[vdW-DF-cx] In₂GaSb₃ (space group Imm2): atomic volume = 33.5 Å³/atom
[DFT (PBE)] TiS (space group F4̄3m): atomic volume = 20.4 Å³/atom; vs experimental value: TiS (R-3m): volume = 14.86 Å³/atom (diffraction)
[r2SCAN meta-GGA] Lu (space group P63/mmc): atomic volume = 29.2 Å³/atom; vs experimental value: volume = 29.69 Å³/atom (diffraction)
[DFT (PBEsol)] half-Heusler YPtBi: atomic volume = 24.5 Å³/atom
[PET-OMat-S (machine-learned potential)] TaNbO₅ (space group P2₁/m), [010] axis strained uniaxially by -3.6%: atomic volume = 14.2 Å³/atom
[DFT-LDA] PtPdNi2Si4 (space group Pm), +0.8% biaxial strain in the (001) plane: atomic volume = 13.2 Å³/atom
[DFT-LDA] Al₃In (space group I4/mmm), -2% equibiaxial strain in (001) (remark: doubtful: the k-mesh, or the interpolation on it, may be too coarse): atomic volume = 18.1 Å³/atom
[PET-OMat-S (machine-learned potential)] tetragonal CuMnAs (space group P4/nmm): atomic volume = 14.4 Å³/atom
[DFT (PBE)] kappa-Hf₉Re₄Co: atomic volume = 19.2 Å³/atom
[PET-OMAD-S+D3(BJ) (machine-learned potential)] AlB₅N₆ (space group P6̄2m): atomic volume = 9.2 Å³/atom
[DFT-LDA] PbZnSe₂ (space group P6̄m2): atomic volume = 28.8 Å³/atom
[PBEsol+D3(BJ)] AuAlTeSe (space group Pmm2), under 4 GPa pressure: atomic volume = 20.8 Å³/atom